Calculated properties

compound & space group & case & method & result & measured \\
\hline
γ-Ca2SiO4 & Pnma & -1.2% biaxial strain in the (010) plane & DFT (PBEsol) & lattice constant a 11.06 Å; b-axis lattice constant 6.800 Å; cell parameter along the c axis 5.010 Å; ρ 3.035 g/cc; avg. NN distance rNN 1.827 Å; shortest Si–neighbor distance in the first coordination shell 1.632 Å & Ca2SiO4 (Pnma): a = 11.211, b = 6.753, c = 5.074 Å (diffraction, on the paper's own axes); unstrained Ca2SiO4 (γ (shannonite), Pnma): density = 2.97 g/cm³ \\
GaS & - & sheet & DFT (PBE) & lattice constant a 3.642 Å; avg. NN distance rNN 2.371 Å; thickness d from the bottommost to the topmost atom 4.671 Å; shortest Ga–neighbor distance in the first coordination shell 2.371 Å; first-shell Ga bond distance (max.) 2.479 Å & - \\
Hf2Se3Te & P-3m1 & - & PBE+D3(BJ) & lattice constant a 3.745 Å; cell parameter along the c axis 24.93 Å; ρ 7.914 g/cc; avg. NN distance rNN 2.717 Å & - \\
hexagonal InGaO3 & P63/mmc & -3% biaxial strain in the (11-20) plane & DFT-LDA & lattice constant a 3.256 Å; cell parameter along the c axis 11.59 Å; ρ 7.038 g/cc; avg. NN distance rNN 1.942 Å; shortest Ga–neighbor distance in the first coordination shell 1.894 Å; first-shell Ga bond distance (max.) 1.920 Å & unstrained InGaO3 (P63/mmc): a = 3.31, c = 12.039 Å (database record of J. Inorg. Nucl. Chem. 30) \\
AlB2N3 & C2/m & 2 GPa & r²SCAN+rVV10 & lattice constant a 13.20 Å; b-axis lattice constant 2.653 Å; cell parameter along the c axis 7.917 Å; ρ 2.555 g/cc; avg. NN distance rNN 1.484 Å; shortest B–neighbor distance in the first coordination shell 1.405 Å & - \\
ordered Mg0.25Zn0.75O & Amm2 & uniaxial [010] strain of -2.4% & r2SCAN meta-GGA & lattice constant a 3.218 Å; b-axis lattice constant 6.298 Å; cell parameter along the c axis 9.278 Å; ρ 5.023 g/cc; avg. NN distance rNN 1.963 Å; shortest O–neighbor distance in the first coordination shell 1.956 Å & - \\
IrNi7Ge2Si6 & Pm & biaxially strained by +1% in the (001) plane & DFT (PBE) & lattice constant a 5.331 Å; b-axis lattice constant 3.431 Å; cell parameter along the c axis 11.41 Å; ρ 7.292 g/cc; avg. NN distance rNN 2.325 Å; shortest Ni–neighbor distance in the first coordination shell 2.276 Å & - \\
Ga5AlN6 & P3m1 & biaxially strained by -1.5% in the (0001) plane & DFT (PBEsol) & lattice constant a 3.123 Å; cell parameter along the c axis 15.58 Å; ρ 5.798 g/cc; avg. NN distance rNN 1.916 Å; shortest Al–neighbor distance in the first coordination shell 1.891 Å; first-shell Al bond distance (max.) 1.899 Å & - \\
VOCl & Pmmn & biaxially strained by +0.75% in the (001) plane & r²SCAN+D3(BJ) & lattice constant a 3.345 Å; b-axis lattice constant 3.768 Å; cell parameter along the c axis 7.829 Å; ρ 3.446 g/cc; avg. NN distance rNN 2.101 Å; shortest V–neighbor distance in the first coordination shell 1.965 Å & VOCl (Pmmn): a = 3.295 Å (powder X-ray Rietveld refinement, on the paper's own axes); unstrained VOCl (FeOCl type, Pmmn): density = 3.44 g/cm³ (293 K, pycnometry) \\
ordered Ga0.4Al0.6 & C2/m & - & DFT (PBE) & lattice constant a 9.496 Å; b-axis lattice constant 2.945 Å; cell parameter along the c axis 7.135 Å; ρ 4.247 g/cc; avg. NN distance rNN 2.859 Å; lattice parameter β (conventional cell) 120.3 deg & - \\
Li4SnCO6 & C2 & 16 GPa & r2SCAN meta-GGA & lattice constant a 9.136 Å; b-axis lattice constant 5.253 Å; cell parameter along the c axis 5.352 Å; ρ 3.951 g/cc; avg. NN distance rNN 1.635 Å & - \\
rock-salt YS & Fm-3m & at 1 GPa & DFT (PBEsol) & lattice constant a 5.441 Å; ρ 4.989 g/cc; avg. NN distance rNN 2.720 Å; shortest S–neighbor distance in the first coordination shell 2.720 Å; first-shell S bond distance (max.) 2.720 Å; relative volume variation -0.932 % & YS (Fm-3m) at ambient pressure: a = 5.492 Å; YS (cubic, Fm-3m) at ambient pressure: density = 4.92 g/cm³ \\
Dy2MnP2 & Cmcm & - & DFT (PBE) & lattice constant a 4.053 Å; b-axis lattice constant 7.031 Å; cell parameter along the c axis 13.89 Å & - \\
V3Ag3B & Fd-3m & - & DFT (PBE) & lattice constant a 11.91 Å & - \\
NbW3S3Se5 & Pm & biaxially strained by +1.2% in the (001) plane & PBE+D3(BJ) & lattice constant a 5.729 Å; b-axis lattice constant 3.310 Å; cell parameter along the c axis 12.42 Å; ρ 8.008 g/cc; avg. NN distance rNN 2.471 Å; shortest Nb–neighbor distance in the first coordination shell 2.442 Å & - \\
Eu2Co12Ni3Cd2 & R-3m & - & PBE+U & lattice constant a 8.597 Å; cell parameter along the c axis 12.34 Å & - \\